First-principles data

Q: What does DFT (r2SCAN) give for trigonal NiCo₂Si₆ (P3̄m1)?
A: The volume is 12.6 Å^3/atom.

Task: estimate the PET-OMat-S+D3(BJ) (machine-learned potential) result for hexagonal Ge₃Si₃N₈ (P6̄) (-1.5% equibiaxial strain in (0001)).
Answer: volume 11.1 Å^3/atom

Q: What does DFT (LDA) give for tetragonal Sn₂Ge₅Si (I4̄2m) (+2% equibiaxial strain in (001))?
A: The volume is 24.7 Å^3/atom.

Q: What does MACE-MPA-0 (machine-learned potential) give for tetragonal lithium nickelate (LiNiO₂) (I4₁/amd)?
A: The volume is 8.8 Å^3/atom.

Experiment gives CdY (Pm-3m) a volume of 25.72 Å³/atom (diffraction).
Task: estimate the DFT (r2SCAN) result for B2 CdY (Pm-3m).
Answer: volume 26.1 Å^3/atom

Q: What does DFT (PBEsol) give for orthorhombic W₂AlN₃ (Immm) (P = 16 GPa)?
A: The volume is 9.0 Å^3/atom.

Task: estimate the DFT (PBEsol) result for tetragonal NiCu₂Ag (P4/mmm).
Answer: volume 12.5 Å^3/atom

When unstrained FeCo2In (Fm-3m) is measured, the volume is 11.67 Å³/atom (diffraction).
Task: estimate the DFT (PBE) result for Heusler FeCo₂In (Fm3̄m) (-1.5% equibiaxial strain in (001)).
Answer: volume 13.2 Å^3/atom